{"formula": "AlB2-type HfB2", "sg": "P6/mmm", "xc": "DFT (PBEsol)", "atomic volume [Å3/atom]": 9.7, "lab value": "volume = 9.90 Å³/atom (diffraction)"}
{"formula": "2H-ZnS", "case": "+2% biaxial strain in the (0001) plane", "xc": "PET-OMat-S (machine-learned potential)", "atomic volume [Å3/atom]": 20.8, "lab value": "unstrained ZnS (P63mc): volume = 19.81 Å³/atom (diffraction)"}